B4As3N in P-43m | PBEsol+D3(BJ) | energy of mixing from BN and BAs in the F-43m structure: 440.5 meV/atom
SnCu2Ni in Amm2, orthorhombic | PBEsol+DMFT | largest lasting moment of a d shell in the paramagnet: 0.072 μB | largest instantaneous moment of a d shell: 0.952 μB | mass enhancement of the quasiparticles: 1.225
tiemannite (mercuric selenide), -1% uniaxial deformation along [111] | Stillinger-Weber (force field) (remark: without LO-TO splitting) | highest zone-center phonon frequency: 217 cm⁻¹ [measured: unstrained HgSe (F-43m): highest zone-centre phonon = 132 cm⁻¹ (far-infrared reflectivity)]
CuNb2S5O in P1, +3% uniaxial strain along [010] | r²SCAN+rVV10 | density of states within about 0.2 eV of the Fermi level: 0.283 states/eV per atom | energy relative to the unstrained cell: 2.961 meV/atom | uniaxial stress, positive in tension: 1.490 GPa
ordered Hf0.5Ti0.5O2 in P2/c, monoclinic, constrained to the HfZrO4 lattice | DD-r²SCANH | theoretical smallest direct gap: 4.874 eV
MoW2TaP4 in C2, monoclinic | HSE12s | theoretical band gap: 0.00 eV
HgNa2O2 in I4/mmm, tetragonal, -1.5% uniaxial deformation along [100] | GGA-PBEsol (remark: without LO-TO splitting) | highest zone-center phonon frequency: 621 cm⁻¹
MgCdZn3S5 in R3m, +2% biaxial strain in the (0001) plane | HSE | theoretical band gap: 2.88 eV
tetragonal zircon BVO | MACE-MPA-0 (machine-learned potential) | volume: 14.8 Å³ per atom [measured: volume = 14.63 Å³/atom (diffraction)]
AsP3O4F4 in P1, triclinic | r²SCAN+D3(BJ) | lattice constant a: 5.258 Å | lattice constant b: 6.392 Å | lattice constant c: 6.617 Å | density: 2.689 g/cm³ | mean distance to the nearest neighbour: 1.631 Å
Ga2ZrLuLa in I-4m2, tetragonal, under 8 GPa pressure | optB88-vdW | volume: 22.4 Å³ per atom
ordered Mg0.8Zn0.2O in R3m, rhombohedral | r²SCAN | hole mass (harmonic mean over directions): 1.101 m_e
AlN (aluminum nitride) in F-43m, cubic, biaxially strained by -1.5% in the (001) plane | r²SCAN | volume: 10.3 Å³ per atom [measured: unstrained AlN (P63mc): volume = 10.43 Å³/atom (diffraction)]
TaZrCo4Si4 in Cmmm, orthorhombic, biaxially strained by -1.6% in the (001) plane | r²SCAN | lowest optical phonon at the zone centre (negative if imaginary): 101.8 cm⁻¹
Ti2W in I4/mmm, +3% biaxial strain in the (001) plane | LDA | density of states within about 0.2 eV of the Fermi level: 1.817 states/eV per atom | mean Fermi velocity: 2.425 10⁵ m/s
ordered HgS0.4Se0.6 in I-4m2, tetragonal | r²SCAN (remark: without LO-TO splitting) | highest zone-center phonon frequency: 240 cm⁻¹